{"formula": "ZnTe0.756S0.244", "sg": "F-43m", "case": "random alloy", "xc": "HSE06", "calculated band gap [eV]": 2.2}
{"formula": "YTixV1−xO3 (x = 0.75)", "sg": "Pnma, No. 62", "case": "disordered solid solution", "xc": "HSE06", "calculated band gap [eV]": 1.0}
{"formula": "GexSi1−xO2 (x = 0.619)", "sg": "P42/mnm, No. 136", "case": "disordered solid solution", "xc": "HSE06", "calculated band gap [eV]": 4.8}
{"formula": "Ca3AsN", "sg": "Pnma", "xc": "r2SCAN", "calculated band gap [eV]": 1.3}
{"formula": "CdxMg1−xSiAs2 (x = 0.107)", "sg": "I-42d, No. 122", "case": "disordered solid solution", "xc": "HSE06", "calculated band gap [eV]": 1.8}
{"formula": "Ti0.625V0.375O2", "sg": "Pbca", "case": "random alloy", "xc": "HSE06", "calculated band gap [eV]": 2.4}
{"formula": "GaxIn1−xTaO4 (x = 0.1)", "sg": "P2/c, No. 13", "case": "disordered solid solution", "xc": "HSE06", "calculated band gap [eV]": 5.3}
{"formula": "LaV0.25As0.75O4", "sg": "P21/c", "case": "random alloy", "xc": "HSE06", "calculated band gap [eV]": 5.4}
{"formula": "InZn2F8", "sg": "P-1, No. 2", "xc": "r2SCAN+rVV10", "calculated band gap [eV]": 0.1}
{"formula": "Ni2Si0.75Ge0.25O4", "sg": "Fd-3m, No. 227", "case": "disordered solid solution", "xc": "HSE06", "calculated band gap [eV]": 4.8}
{"formula": "CuB(S0.8905Se0.1095)2", "sg": "I-42d", "case": "chemically disordered alloy", "xc": "HSE06", "calculated band gap [eV]": 2.7}
{"formula": "Cu2Zn0.875Mg0.125SiS4", "sg": "Pmn21", "case": "random alloy", "xc": "HSE06", "calculated band gap [eV]": 2.7}
{"formula": "ST12 Ge", "xc": "r2SCAN", "calculated band gap [eV]": 0.7}
{"formula": "BaMoxNb1−xO3 (x = 0.75)", "sg": "P4/mmm, No. 123", "case": "disordered solid solution", "xc": "HSE06", "calculated band gap [eV]": 0.5}
{"formula": "Ta2TiO6", "sg": "C2/m, No. 12", "xc": "r2SCAN+U", "calculated band gap [eV]": 0.2}
{"formula": "Sn0.5Pt0.5O2", "sg": "P42/mnm", "case": "random alloy", "xc": "HSE06", "remark": "The cell didn't keep the structure that is given, since the atoms of one kind of site moved 0.13 Å together, so its values are those of a distorted form", "calculated band gap [eV]": 2.4}
{"formula": "Zr3TeCl7", "sg": "P3m1, No. 156", "xc": "r2SCAN+rVV10", "calculated band gap [eV]": 0.7}
{"formula": "FeBaB", "sg": "P4/nmm, No. 129", "xc": "r2SCAN+rVV10", "calculated band gap [eV]": 0.0}
{"formula": "InN1−xPx (x = 0.033)", "sg": "P63mc, No. 186", "case": "disordered solid solution", "xc": "HSE06", "calculated band gap [eV]": 0.6}
{"formula": "SnxGe1−xO2 (x = 0.881)", "sg": "P42/mnm, No. 136", "case": "disordered solid solution", "xc": "HSE06", "calculated band gap [eV]": 2.8}
{"formula": "ZnxMg1−xGeAs2 (x = 0.75)", "sg": "I-42d, No. 122", "case": "disordered solid solution", "xc": "HSE06", "calculated band gap [eV]": 1.1}
{"formula": "SrZr0.125Sn0.875O3", "sg": "I4/mcm", "case": "random alloy", "xc": "HSE06", "remark": "The cell didn't keep the structure that is given, since the atoms of one kind of site moved 0.38 Å together and its atoms lie 0.29 Å (rms) from their sites, so its values are those of a distorted form", "calculated band gap [eV]": 3.9}
{"formula": "ZrGexSi1−xO4 (x = 0.1)", "sg": "I41/a, No. 88", "case": "disordered solid solution", "xc": "HSE06", "calculated band gap [eV]": 6.0}
{"formula": "CuAsS2", "sg": "Pnma", "xc": "r2SCAN+rVV10", "calculated band gap [eV]": 0.5}
{"formula": "HgSe1−xTex (x = 0.262)", "sg": "P3221, No. 154", "case": "disordered solid solution", "xc": "HSE06", "calculated band gap [eV]": 1.2}
{"formula": "MgxZn1−xSe (x = 0.25)", "sg": "P63mc, No. 186", "case": "disordered solid solution", "xc": "HSE06", "calculated band gap [eV]": 2.8}
{"formula": "LaxSc1−xVO4 (x = 0.375)", "sg": "I41/amd, No. 141", "case": "disordered solid solution", "xc": "HSE06", "calculated band gap [eV]": 4.2}
{"formula": "CdGe(As1−xPx)2 (x = 0.25)", "sg": "I-42d, No. 122", "case": "disordered solid solution", "xc": "HSE06", "calculated band gap [eV]": 0.8}
{"formula": "Hf(SO4)2·4H2O", "sg": "Fddd", "xc": "r2SCAN+rVV10", "calculated band gap [eV]": 5.3}
{"formula": "SnS", "sg": "Cmc21, No. 36", "experimental value": "SnS (alpha-SnS, orthorhombic Pnma): band gap = 1.05 eV", "xc": "r2SCAN+rVV10", "calculated band gap [eV]": 1.1}
{"formula": "ZnxCu1−xWO4 (x = 0.25)", "sg": "P2/c, No. 13", "case": "disordered solid solution", "xc": "HSE06", "remark": "The cell didn't keep the structure that is given, since it was strained by 6%, so its values are those of a distorted form", "calculated band gap [eV]": 3.3}
{"formula": "(VxCr1−x)2WO6 (x = 0.75)", "sg": "P42/mnm, No. 136", "case": "disordered solid solution", "xc": "HSE06", "calculated band gap [eV]": 2.2}